At the MACE-MPA-0 (machine-learned potential) level, hexagonal InTe (indium monotelluride) (P63/mmc, no. 194) shows a volume of 31.6 Å³ per atom. Experimentally, InTe (Fm-3m) has a volume of 29.22 Å³/atom (diffraction).
At the PBE level, rhombohedral Sb (R-3m) shows a volume of 31.8 Å³ per atom. Experiment gives it a volume of 30.21 Å³/atom (299 K, diffraction).